{"formula": "CuPO3", "sg": "I-4", "xc": "hybrid DFT (HSE06)", "calculated band gap Eg [eV]": 4.4}
{"formula": "Fe2NiPt2Al", "sg": "P2/m", "xc": "DFT (r2SCAN)", "calculated band gap Eg [eV]": 0.0}
{"formula": "SnI4", "sg": "Pa-3", "xc": "HSE06+D3", "calculated band gap Eg [eV]": 2.8, "experiment": "SnI4 (Pa-3): optical gap 2.6 eV (film, UV-vis absorption)"}
{"formula": "Be2PoTe", "sg": "P3m1", "xc": "r2SCAN+rVV10", "calculated band gap Eg [eV]": 2.2}
{"formula": "Co3Al5O12", "sg": "R3", "xc": "hybrid DFT (HSE06)", "calculated band gap Eg [eV]": 4.2}
{"formula": "Mg3TeO6", "sg": "Ia-3", "xc": "DFT (r2SCAN)", "calculated band gap Eg [eV]": 3.0}
{"formula": "CsGa3Th3Te3", "sg": "C2/m", "xc": "hybrid DFT (HSE06)", "calculated band gap Eg [eV]": 0.0}
{"formula": "BaSrZr2O6", "sg": "Pmn21", "xc": "hybrid DFT (HSE06)", "calculated band gap Eg [eV]": 5.1}
{"formula": "TiIr4Ga3", "sg": "Im-3m", "xc": "DFT (r2SCAN)", "calculated band gap Eg [eV]": 0.0}
{"formula": "K6Ir2O9", "sg": "Pmmn", "xc": "r2SCANh", "calculated band gap Eg [eV]": 1.5}
{"formula": "Na2ZnSe2", "sg": "Ibam", "xc": "hybrid DFT (HSE06)", "calculated band gap Eg [eV]": 2.9, "experiment": "band gap 2.9 eV (powder, diffuse reflectance)"}
{"formula": "Pt4Br7F9", "sg": "Pm", "xc": "hybrid DFT (HSE06)", "calculated band gap Eg [eV]": 1.7}
{"formula": "InGa2Sb3", "sg": "Cc", "xc": "hybrid DFT (HSE06)", "calculated band gap Eg [eV]": 0.7}
{"formula": "Ag8C31N24S", "sg": "P1", "xc": "hybrid DFT (HSE06)", "calculated band gap Eg [eV]": 2.4}
{"formula": "Ba6Zn6ZrS14", "sg": "I4/mcm", "xc": "HSEsol", "calculated band gap Eg [eV]": 2.6}
{"formula": "Sc3WRe5", "sg": "R-3m", "xc": "DFT (r2SCAN)", "calculated band gap Eg [eV]": 0.0}
{"formula": "GdPaO4", "sg": "P4/mmm", "xc": "DFT (r2SCAN)", "calculated band gap Eg [eV]": 2.5}
{"formula": "KSr2Ir6Si6", "sg": "Fmmm", "xc": "DFT (r2SCAN)", "calculated band gap Eg [eV]": 0.0}
{"formula": "YAu3Sc2O6", "sg": "P63/mcm", "xc": "hybrid DFT (HSE06)", "calculated band gap Eg [eV]": 3.2}
{"formula": "La7PmBi7O29(IO3)", "sg": "P1", "xc": "hybrid DFT (HSE06)", "remark": "4f levels left out", "calculated band gap Eg [eV]": 2.2}
{"formula": "Pb26HgS27", "sg": "Fm-3m", "xc": "hybrid DFT (HSE06)", "calculated band gap Eg [eV]": 0.8}
{"formula": "Mg2FeIr2", "sg": "P4/nmm", "xc": "DFT (r2SCAN)", "calculated band gap Eg [eV]": 0.0}
{"formula": "CaNdIn2As3", "sg": "P3m1", "xc": "DFT (r2SCAN)", "remark": "4f levels left out", "calculated band gap Eg [eV]": 0.2}
{"formula": "La4Bi2O9", "sg": "P1", "xc": "G0W0 with spin-orbit coupling", "calculated band gap Eg [eV]": 4.0}